1. Ta4FeGa (#124): r2SCAN elongation of the crystal's equilibrium form 1.05, Wulff shape flatness 1, average surface energy of the equilibrium crystal shape 2.619 J m⁻², formation energy at a particle size of 5 nm 0.169 eV/atom, Wulff shape sphericity Ψ 0.97
2. orthorhombic Sc2Mo3O12: r2SCAN mass density 3.06 g cm⁻³, E_hull (compound itself excluded from the hull) -67 meV per atom, cohesive energy E_c 6.14 eV/atom
3. LaPd2Ge2 (#139): r2SCAN enthalpy of formation -0.89 eV/atom
4. Bi7O5F11 (#5): r2SCAN net spin moment 0.00 μ_B/atom
5. Tb3Pt4Si4 (#71), neutral terbium vacancy: r2SCAN (remark: 4f moments left out) vacancy-induced change in total magnetic moment 0.00 μ_B
6. Cd4TeSe3 (Pmm2): derived from HSE06, and from the study of doping limits (r2SCAN, against HSE06's band edges) energy difference between the n-type and p-type doping limits 2.30 eV
7. Rb2SrBr4 (Pbam), (210) surface: r2SCAN+rVV10 surface energy 0.30 J m⁻²
8. Ba2MgMoO6 (#225): HSE06 theoretical E_g (direct) 3.52 eV, theoretical SOC-corrected band gap 3.46 eV [measured: band gap 2.7 eV (powder, diffuse reflectance)]
9. Sc4CN (#10): r2SCAN (remark: 67% if the elements aren't told apart) relative area of the most exposed facet family in the Wulff construction 48 %
10. orthorhombic LaYO3(100) surface: r2SCAN+rVV10 depth of the conduction band minimum below the vacuum level in semilocal DFT 0.83 eV, VBM depth below vacuum (semi-local functional) 5.81 eV
11. CoNb4S8 (P63/mmc): r2SCAN incompressibility 77 GPa
12. MgPd6Sb(101) surface (#123): RPA, on RPBE's structures RPA adsorption energy of H -0.59 eV, RPA adsorption energy of CO -1.43 eV, ΔE_H* − ΔE_CO* at the RPA level 0.84 eV
13. NaRe3As2 (#12): r2SCAN enthalpy of formation -0.21 eV/atom
14. CuAlP2S6 (#4): r2SCAN+rVV10 enthalpy of formation -0.55 eV/atom
15. CePd2Zn9 (#141): r2SCAN mean atomic volume 15.8 Å3/atom
16. HfTi5N6 (#12): r2SCAN+rVV10 mass density 7.07 g cm⁻³, E_hull (compound itself excluded from the hull) 22 meV per atom, cohesive energy E_c 7.00 eV/atom, total DOS at the Fermi energy 0.40 per eV per atom